DFT results

monoclinic Be₄Li₂NaKSbP₃ (#8) was studied in PBEsol, where its mean atomic volume equals 17.3 Å³ per atom.
Measurements on unstrained Sc2Si2O7 (C2/m) find a volume of 11.47 Å³/atom (diffraction). pyrochlore scandium disilicate (#227) ((111) in-plane biaxial strain of -3%) was studied in rigid-ion Morse (force field), where its mean atomic volume equals 9.7 Å³ per atom.
In2GaF5 (I4mm) was studied in r2SCAN+rVV10 (remark: without LO-TO splitting), where its maximum zone-center phonon frequency (no LO-TO splitting) equals 588 cm^-1.
Within r2SCAN, trigonal LiCsTeBr₆ (#149) is found to have a largest normal-mode wavenumber at the simulation cell's Brillouin-zone center of 250.4 cm^-1.
tetragonal AgCuB₂S₄ (#82) was studied in r2SCAN, where its crystal density equals 4.402 g/cm³, its average nearest-neighbor distance equals 2.060 Å, its cell parameter a equals 5.228 Å, its length of lattice vector c equals 8.870 Å, its average distance d_avg from Cu to the 4 nearest atoms equals 2.343 Å and its average distance d_avg from Ag to the 4 nearest atoms equals 2.460 Å.
rhombohedral GaYO₃ (#155) was studied in LDA, where its mean atomic volume equals 11.7 Å³ per atom.
Experiment gives SiC (P63mc) an electron mobility of 1000 cm²/(V s) (4H), an electron mobility of 1000 cm²/(V s) (4H, in the basal plane), an electron mobility of 1000 cm²/(V s) (4H, along c, 298 K, light doping, 1e14 cm-3) and a hole mobility of 115 cm²/(V s) (4H, 298 K). Within PBEsol on HSE06 bands + SOC, 4H-silicon carbide is found to have a spherically averaged electron mobility μn (300 K) of 1254 cm²/(V s), an electron mobility perpendicular to the c axis at 300 K of 1181 cm²/(V s), an electron mobility (∥ c, 300 K) of 1402 cm²/(V s), a μn (∥ strain plane, avg., 300 K) of 1291 cm²/(V s), an out-of-plane component of the electron mobility μn under in-plane strain (300 K) of 1181 cm²/(V s) and an orientation-averaged mobility of holes at 300 K of 127.6 cm²/(V s).
Sc2ZrAlN (P4/mmm) was studied in MACE-MPA-0 (machine-learned potential) (remark: without LO-TO splitting), where its maximum zone-center phonon frequency (no LO-TO splitting) equals 413 cm^-1.
Within r2SCAN, TiVAl2 (P4/mmm) is found to have an electronic DOS in a window of about ±0.2 eV centered on the Fermi energy of 0.623 states/eV per atom, an average band velocity magnitude at EF of 3.568 10⁵ m/s, a direction-averaged Drude plasma frequency of 4.504 eV, a ħω_p,ab of 4.378 eV, a ħω_p,c of 4.747 eV and a mean ρ0 × λ over crystal directions of 11.09 10⁻¹⁶ Ω m².
triclinic NaSe (sodium diselenide) (#2) was studied in BEEF-vdW, where its mean atomic volume equals 29.3 Å³ per atom.
tetragonal Ru₂ZrHfSb₂ (#115) (uniaxial [110] strain of -1.2%) was studied in r2SCAN, where its average transverse strain equals 0.394 %.
tetragonal AgPd₃ (#139) was studied in PBEsol, where its c-axis resistivity–mean free path product equals 8.814 10⁻¹⁶ Ω m².